DFT results

We ran rVV10 on V2O5 (vanadia) (P-1) (-1% [100] uniaxial strain) and found that its calculated direct gap Eg,dir is 1.843 eV. Measurements on unstrained V2O5 (Pmmn) find a smallest direct gap of 2.3 eV (powder, diffuse reflectance).
When LuInO3 (P21/m) is calculated with LMBJ, the calculated direct gap Eg,dir is 4.454 eV.
When Ag3AlGa2O6 (C2/m) is calculated with mBJ, the calculated direct gap Eg,dir is 2.044 eV.
We ran HISS+SOC on Ga5Al3TeSe7 (P3m1) (ε_biax = -2.25% in the (0001) plane, all other strains zero) and found that its calculated direct gap Eg,dir is 1.414 eV.
We ran TASK on Cs2LiAuF6 (I4/mmm) and found that its calculated direct gap Eg,dir is 2.293 eV.
When Na2CuAs (Cmcm) (-1% uniaxial strain along [001]) is calculated with r²SCAN, the calculated direct gap Eg,dir is 1.004 eV.
When In3AlN3As (Cm) is calculated with HSE06, the calculated direct gap Eg,dir is 0.720 eV.
We ran DD-RSH-CAM on Y2TeSeF2 (C2/m) (-0.5% biaxial strain in the (010) plane) and found that its calculated direct gap Eg,dir is 2.100 eV.
When Ba4SSe3 (P4/mmm) is calculated with DD-RSH-CAM, the calculated direct gap Eg,dir is 3.520 eV.
When Sn2Ge3S2Te3 (Cm) (-1% [100] uniaxial strain) is calculated with HSE06, the calculated direct gap Eg,dir is 0.790 eV, the energy relative to the unstrained structure is 0.223 meV atom⁻¹ and the uniaxial stress (+ tensile, − compressive) is -0.281 GPa.
When RbLiZnS2 (C2/c) (under biaxial strain of +3% in the (100) plane) is calculated with HISS, the calculated direct gap Eg,dir is 4.075 eV.
We ran r2SCAN+D3(BJ) on Sc4InAl3N8 (R3m) and found that its calculated direct gap Eg,dir is 1.552 eV.